compound	symmetry	system	method	remark	result	measured
CsRbHOBr	Cm	-	SCAN0	doubtful: the cells may differ in a second way, such as a distortion that only some of them made, so their differences needn't come from the stated change	computed min. direct gap 5.723 eV	-
RbKSc<sub>2</sub>S<sub>4</sub>	P-6m2	-	WC	-	conduction-band effective mass 0.66 m₀	-
Sc<sub>2</sub>SbTe	P4/mmm	-	DFT (r2SCAN)	-	formation energy from the elements -1.25 eV/atom	-
NaAu<sub>2</sub>Cl<sub>3</sub>	I4/mmm	-	hybrid DFT (HSE06)	doubtful: it relaxed to a cell whose proportions differ from the given one's by over 8%	formation energy from the elements -0.62 eV/atom	-
Bi<sub>2</sub>In<sub>2</sub>S<sub>5</sub>O	P1	-1.5% (010) biaxial strain	DFT (r2SCAN)	without LO-TO splitting	highest optical phonon frequency at Γ 474 cm^-1	-
Na<sub>2</sub>ZnSnTe<sub>4</sub>	I-4	-	DFT (PBEsol)	-	elastic modulus C<sub>13</sub> 18.98 GPa; elastic modulus C<sub>33</sub> 16.00 GPa; elastic modulus C<sub>44</sub> 9.33 GPa; Poisson's ratio from the Hill-averaged bulk and shear moduli 0.390; longitudinal acoustic velocity (polycrystalline average) 2.402 km/s; aggregate shear-wave velocity V<sub>S</sub> 1.020 km/s	-
Zr3Bi	P63/mmc	-	hybrid DFT (HSE06)	-	computed band gap E<sub>g</sub> 0.00 eV	Zr3Bi (phase not stated): band gap 0 eV (a metal, no gap)
Cs<sub>2</sub>ScInBr<sub>6</sub>	R-3	-	HSEsol+SOC	-	computed band gap E<sub>g</sub> 3.25 eV	-
Ge<sub>3</sub>S<sub>4</sub>Se<sub>2</sub>	C2/m	-	r²SCAN+D3(BJ)	-	softest optical mode frequency at q = 0 (negative if unstable) 70.19 cm^-1	-
TaNbPt<sub>2</sub>S<sub>6</sub>Se<sub>2</sub>	Cm	-4.5% (001) biaxial strain	HSE06+D3(BJ)	-	mean density of states in a window of roughly ±0.4 eV centred on E<sub>F</sub> 0.237 states/eV per atom; strain energy 35.53 meV/atom; avg. in-plane stress (+ = tension) -7.548 GPa	-
ThTlInF<sub>6</sub>	P-6	+1.5% (0001) biaxial strain	DFT (r2SCAN)	-	ε<sub>⊥</sub> (normal to the (0001) plane) -0.760 %	-
V<sub>2</sub>W<sub>3</sub>N<sub>5</sub>	P-6m2	-	SCAN	-	formation energy from the elements -0.67 eV/atom	-
LiYTe<sub>2</sub>	R-3m	-	DFT (PBEsol)	-	bulk modulus 36 GPa	-
Nb<sub>2</sub>TaVC<sub>4</sub>	R-3m	-	hybrid DFT (HSE06)	-	mean atomic volume 10.5 Å3/atom	-
ZrTiCo<sub>2</sub>Cu<sub>2</sub>In<sub>2</sub>	P-4m2	-	DFT (LDA)	-	mean atomic volume 14.3 Å3/atom	-
3R-MoS<sub>2</sub>	-	under +3.6% shear between [1-100] and [0001]	GFN1-xTB (tight binding)	doubtful: it relaxed to a cell whose proportions differ from the given one's by over 8%	strain energy 0.762 meV/atom; σ<sub>shear</sub> 0.405 GPa	-
VMoAs<sub>2</sub>	P-3m1	-	hybrid DFT (HSE06)	-	softest optical mode frequency at q = 0 (negative if unstable) 201.2 cm^-1	-
K<sub>3</sub>Cu<sub>3</sub>P<sub>2</sub>	R-3m	at 2 gigapascals	DFT (PBEsol)	-	mean atomic volume 21.2 Å3/atom	K3Cu3P2 (R-3m) at ambient pressure: volume 23.53 Å³/atom (diffraction)
MgZn<sub>2</sub>Se<sub>2</sub>Te	Imm2	-	r²SCAN0	-	computed band gap E<sub>g</sub> 3.20 eV	-
NaHS	P2<sub>1</sub>/m	-	DD-RSH-CAM	-	computed min. direct gap 5.629 eV	-
Ba<sub>2</sub>V<sub>3</sub>O<sub>9</sub>	P2<sub>1</sub>	-1% (001) biaxial strain	hybrid DFT (HSE06)	-	magnetization M 0.07 μB/atom	-
Cd2Mg3ZnTe6	P1	-	PBEsol+U	-	computed band gap E<sub>g</sub> 1.46 eV	-
Ti<sub>2</sub>V<sub>2</sub>CN	Imm2	-	DFT (r2SCAN)	-	mean density of states in a window of roughly ±0.2 eV centred on E<sub>F</sub> 0.462 states/eV per atom; intraband plasma frequency ω<sub>p</sub> (isotropic average) 3.223 eV; ρ<sub>0λ</sub> averaged over transport directions 16.43 10⁻¹⁶ Ω m²	-
ScAuAg2	I4/mmm	-	DFT (PBEsol)	-	elastic modulus C<sub>13</sub> 101.6 GPa; elastic modulus C<sub>33</sub> 158.4 GPa; elastic modulus C<sub>44</sub> 66.38 GPa; intraband plasma frequency ω<sub>p</sub> (isotropic average) 4.486 eV; free-carrier plasma energy in the ab plane 5.050 eV; c-axis Drude plasma frequency 3.060 eV	-
CsErS<sub>2</sub>	R-3m	+1.2% (0001) biaxial strain	DFT (PBEsol)	-	magnetization M 0.75 μB/atom	-
CaLaRhCu	Amm2	-	MACE-MPA-0 (machine-learned potential)	without LO-TO splitting	highest optical phonon frequency at Γ 164 cm^-1	-
CsNa<sub>2</sub>P	R3m	-	DFT (r2SCAN)	-	computed min. direct gap 0.426 eV	-
NaYRuH6	F-43m	-0.8% biaxial strain in the (111) plane	DFT (r2SCAN)	without LO-TO splitting	highest optical phonon frequency at Γ 1897 cm^-1	-
InGa3P2Sb2	R3m	-	PET-OMAD-S (machine-learned potential)	-	formation energy from the elements -0.14 eV/atom	-
cotunnite HfO<sub>2</sub>	-	-	DFT (r2SCAN)	-	computed band gap E<sub>g</sub> 3.98 eV	HfO2 (amorphous): band gap 5.7 eV (electron energy loss spectroscopy)
Cu<sub>3</sub>GeS<sub>4</sub>	I-42m	-	SOGGA	-	mean density of states in a window of roughly ±0.2 eV centred on E<sub>F</sub> 0.524 states/eV per atom	-
CdIn<sub>2</sub>SnO<sub>6</sub>	R3	-	DFT (PBEsol)	-	mean atomic volume 12.8 Å3/atom	-